Computed values

Compound, Symmetry, Case, Theory, Result, measured
zircon-type VYO4, -, -, GGA-PBE, magnetization M 0.00 Bohr magnetons per atom, -
MoSCl, F-43m, -, HSE, calculated energy band gap 1.87 eV, -
GaAlO3, R32, -, HSE, calculated minimum vertical gap between the valence and conduction bands 6.18 eV, "GaAlO3 (alloy, R-3c): band gap = 6.45 eV (film, XPS energy-loss onset)"
LaCsSe2, R-3m, -, r2SCAN+rVV10, magnetization M 0.00 Bohr magnetons per atom, -
PtCs6I2, Fm-3m, -, GGA-PBE, heat of formation -0.61 eV per atom, -
Pt2P, I4/mmm, -, GGA-PBE, calculated density 14.51 g/cm3; energy above the lowest-energy combination of other phases 171 meV per atom; cohesive energy 5.12 eV per atom; density of states at the Fermi level 0.36 per eV per atom, -
Mn3K2F12, R3m, -, r2SCAN+U, atomic volume 17.3 Å3/atom, -
CuLaRaSe3, Cmcm, -, r²SCAN, atomic volume 29.0 Å3/atom, -
FeCsO2, Pnma, -, r²SCAN, calculated energy band gap 2.85 eV, -
Li2Co2S3O12, Fmm2, element: Li, r2SCAN+U, energy above hull (E_hull) of the Li-free host framework 44 meV per atom, -
CuAgRbF6, C2/c, -, r²SCAN, atomic volume 15.3 Å3/atom, -
K2Fe2O9As2, Pnma, -, r2SCAN+U, calculated density 3.63 g/cm3; energy above the lowest-energy combination of other phases -15 meV per atom, -
Al3Zr2C4, P63/mmc, -, r²SCAN, calculated density 4.79 g/cm3; cohesive energy 6.45 eV per atom; density of states at the Fermi level 0.102 per eV per atom, Al3Zr2C4 (P63mc): density = 4.73 g/cm³ (ceramic)
AcGaO3, Pm-3m, -, r2SCANh, heat of formation -2.99 eV per atom, -
Mo2BP, Amm2, -, r²SCAN, calculated energy band gap 0.00 eV, -
LiSrVO4, Pna21, -, r²SCAN, calculated minimum vertical gap between the valence and conduction bands 4.10 eV, -